According to DFT-r2SCAN, the (100) surface of Cs2PtF4Cl2 in I4/mmm (3.5 Å film) has an ionization potential of 6.8 eV.
According to DFT-HSE06, BaAuSbTe3(010) surface in P21/m, No. 11 (6.7 Å thick) has an ionization potential of 4.6 eV.
According to rSCAN, the (11-20) surface of Pb4GeTe5 in R-3m (8.9 Å film) has an ionization potential of 4.9 eV.
At the DFT-HSE06 level, Cd3Se2Te(010) surface in Fdd2, No. 43 (13.2 Å thick) shows an ionization potential of 6.1 eV.
According to DFT-r2SCAN, Ag2HgGeSe3Te(010) surface in Cm, No. 8 (8.4 Å thick) has an ionization potential of 5.9 eV.
According to DFT-HSE06, the (001) face of Cd2SiO4 (cadmium orthosilicate) in Fddd, No. 70 (8.9 Å thick) has an ionization potential of 7.6 eV.
At the DFT-PBEsol level, the (111) surface of Tl2ReCl6 in Fm-3m (16.9 Å film) (remark: not the ground state) shows an ionization potential of 5.5 eV.
At the DFT-HSE06 level, the (100) surface of Cs5H4Br in C2/m (13.2 Å film) shows an ionization potential of 3.6 eV.
At the r²SCAN+rVV10 level, the (100) surface of TlSe-type InGaTe2 in I4/mcm (8.3 Å film) shows an ionization potential of 5.3 eV.
According to DFT (LDA), the (11-20) surface of La2NiZnO6 in R-3 (5.5 Å film) has an ionization potential of 6.3 eV.
According to TASK, PbSnSTe(010) surface in P21/m, No. 11 (6.5 Å thick) has an ionization potential of 4.4 eV.
At the DFT-PBEsol level, the (101) surface of BaAlGeF in P4/nmm (3.9 Å film) shows an ionization potential of 3.4 eV.
At the HISS+SOC level, stannite Ag2CdGeSe4(100) surface (11.7 Å thick) shows an ionization potential of 6.7 eV.
At the DFT (LDA) level, the (11-20) surface of Ge5S2Se2Te in R3m (3.9 Å film) shows an ionization potential of 5.0 eV.
At the DFT-r2SCAN level, the (001) surface of KNaZnO2 in C2/c (8.9 Å film) shows an ionization potential of 3.8 eV.
At the v2-sregTM level, the (11-20) surface of AlB3P2As2 in P3m1 (8.4 Å film) shows an ionization potential of 5.0 eV.
At the optPBE-vdW level, AuInTe2(001) surface in I-42m, No. 121 (20.7 Å thick) (remark: doubtful: the cell may not be fully relaxed) shows an ionization potential of 5.7 eV.
As measured, the (001) surface of TiO2 (P42/mnm) has an ionisation energy of 7.36 eV (single crystal, (001) face, photoelectron spectroscopy). At the DFT-PBEsol level, rutile titanium dioxide(001) surface in P42/mnm, No. 136 (4.4 Å thick) shows an ionization potential of 5.4 eV.
At the r²SCAN+D3(BJ) level, a freestanding sheet of AlCl3 (aluminum chloride) in R-3, No. 148 (4L) shows an ionization potential of 8.3 eV.
According to HLE16, a freestanding sheet of Hf3S3Se2Te in R3, No. 146 (2L) (remark: doubtful) has an ionization potential of 6.8 eV.
According to DFT-HSE06, InAl2NAs2(11-20) surface in P3m1, No. 156 (3.9 Å thick) has an ionization potential of 5.7 eV.
According to rVV10, a freestanding sheet of BiSBr (bismuth sulfobromide) in P21/m, No. 11 (2L) has an ionization potential of 6.6 eV.
At the HISS level, the (11-20) surface of HgZn3S4 in P3m1 (5.8 Å film) shows an ionization potential of 7.0 eV.
At the vdW-DF3-opt1 level, Cd2SeTe(010) surface in Pmc21, No. 26 (7.7 Å thick) shows an ionization potential of 5.5 eV.
According to BEEF-vdW, RaAg2SnSe4(001) surface in I222, No. 23 (8.5 Å thick) has an ionization potential of 5.5 eV.
According to DFT-PBEsol, Na2TlPO4(100) surface in I-42m, No. 121 (5.6 Å thick) has an ionization potential of 5.4 eV.
At the MS1 level, the (100) face of RbHS (rubidium hydrosulfide) in Cmcm, No. 63 (4.9 Å thick) shows an ionization potential of 4.7 eV.
According to TASK, MgZn2S3(100) surface in Cmc21, No. 36 (11.6 Å thick) has an ionization potential of 6.9 eV.
At the DFT-r2SCAN level, the (10-10) face of AgF (silver fluoride) in P63/mmc, No. 194 (7.9 Å thick) shows an ionization potential of 5.3 eV.
According to MVS, a (100) film of TlHF2 (about 9 Å thick (on the ordered crystal's own axes), with Br for the outermost F) has an ionization potential of 7.1 eV.
According to HISS, Ga5As3Sb2(100) surface in I-4m2, No. 119 (8.3 Å thick) has an ionization potential of 5.2 eV.
At the HISS level, the (010) surface of MgPb2SSe2 in Imm2 (8.8 Å film) shows an ionization potential of 4.7 eV.